Computed values

According to r2SCAN + spin-orbit coupling, SrSnV2O8 (space group No. 164) has a r2SCAN band gap with spin-orbit coupling of 3.66 eV.

According to r2SCAN + spin-orbit coupling, C7H11Cl3O (space group No. 2) has a r2SCAN band gap with spin-orbit coupling of 3.62 eV.

At the r2SCAN + spin-orbit coupling level, InSb3Se6 (space group No. 11) shows a r2SCAN band gap with spin-orbit coupling of 0.36 eV.

At the r2SCAN + spin-orbit coupling level, Tl2MgO4 (space group No. 74) shows a r2SCAN band gap with spin-orbit coupling of 0.16 eV.

At the r2SCAN + spin-orbit coupling level, SrGeF6 (space group No. 166) shows a r2SCAN band gap with spin-orbit coupling of 6.85 eV.

According to r2SCAN + spin-orbit coupling, C7H14O6P2 (space group No. 15) has a r2SCAN band gap with spin-orbit coupling of 6.34 eV.

According to r2SCAN + spin-orbit coupling, K4ThO4 (space group C2/m) has a r2SCAN band gap with spin-orbit coupling of 1.60 eV.

At the r2SCAN + spin-orbit coupling level, In(SH)Se (space group No. 36) shows a r2SCAN band gap with spin-orbit coupling of 1.80 eV.

According to r2SCAN + spin-orbit coupling, CsZn2AsH2 (space group No. 63) has a r2SCAN band gap with spin-orbit coupling of 2.08 eV.

At the r2SCAN + spin-orbit coupling level, Ag2ClF (space group Cmce) shows a r2SCAN band gap with spin-orbit coupling of 1.19 eV.

At the r2SCAN + spin-orbit coupling level, CdAl4O7 (space group No. 15) shows a r2SCAN band gap with spin-orbit coupling of 3.80 eV.

At the r2SCAN + spin-orbit coupling level, Te2Se (space group No. 186) shows a r2SCAN band gap with spin-orbit coupling of 0.31 eV.

At the r2SCAN + spin-orbit coupling level, AgSO3 (space group P21/c) shows a r2SCAN band gap with spin-orbit coupling of 3.42 eV.

At the r2SCAN + spin-orbit coupling level, CsY(BH4)4 (space group No. 88) shows a r2SCAN band gap with spin-orbit coupling of 6.55 eV.

At the r2SCAN + spin-orbit coupling level, LiLaMo2O8 (space group I-4) shows a r2SCAN band gap with spin-orbit coupling of 3.93 eV.

At the r2SCAN + spin-orbit coupling level, BaS (space group No. 194) shows a r2SCAN band gap with spin-orbit coupling of 2.28 eV. Experimentally, BaS (Fm-3m) has an optical gap of 3.88 eV (at an unstated temperature).

According to r2SCAN + spin-orbit coupling, Nb3Se5Cl7 (space group No. 11) has a r2SCAN band gap with spin-orbit coupling of 1.25 eV. Experimentally, it has a band gap of 1.49 eV (monoclinic, 300 K).

At the r2SCAN + spin-orbit coupling level, In2AlSbSe6 (space group No. 15) shows a r2SCAN band gap with spin-orbit coupling of 1.43 eV.

According to r2SCAN + spin-orbit coupling, C3H6KO7P (space group P212121) has a r2SCAN band gap with spin-orbit coupling of 5.34 eV.

According to r2SCAN + spin-orbit coupling, RbSrBeCl5 (space group No. 15) has a r2SCAN band gap with spin-orbit coupling of 6.08 eV.

At the r2SCAN + spin-orbit coupling level, Ba3Al2Se6 (space group No. 15) shows a r2SCAN band gap with spin-orbit coupling of 2.98 eV.

At the r2SCAN + spin-orbit coupling level, Ra2CdPoO6 (space group No. 225) shows a r2SCAN band gap with spin-orbit coupling of 0.15 eV.

At the r2SCAN + spin-orbit coupling level, KNaThCl6 (space group P-31c) shows a r2SCAN band gap with spin-orbit coupling of 5.25 eV.

At the r2SCAN + spin-orbit coupling level, LaMoO5 (space group No. 14) shows a r2SCAN band gap with spin-orbit coupling of 2.61 eV.

According to r2SCAN + spin-orbit coupling, Sc3Cu3Bi4 (space group No. 220) has a r2SCAN band gap with spin-orbit coupling of 0.23 eV.

According to r2SCAN + spin-orbit coupling, triclinic Rb2Cr2O7 has a r2SCAN band gap with spin-orbit coupling of 3.05 eV.

At the r2SCAN + spin-orbit coupling level, C9H7N3OS (space group No. 2) shows a r2SCAN band gap with spin-orbit coupling of 2.37 eV.

At the r2SCAN + spin-orbit coupling level, K6Po2Se (space group No. 71) shows a r2SCAN band gap with spin-orbit coupling of 1.56 eV.

According to r2SCAN + spin-orbit coupling, Fr2ScBr5 (space group No. 123) has a r2SCAN band gap with spin-orbit coupling of 3.08 eV.

According to r2SCAN + spin-orbit coupling, C6H6ClN5 (space group No. 4) has a r2SCAN band gap with spin-orbit coupling of 3.02 eV.

According to r2SCAN + spin-orbit coupling, Rb2SnSeS2 (space group No. 12) has a r2SCAN band gap with spin-orbit coupling of 2.45 eV.

At the r2SCAN + spin-orbit coupling level, TlNbO3 (space group No. 148) shows a r2SCAN band gap with spin-orbit coupling of 2.49 eV.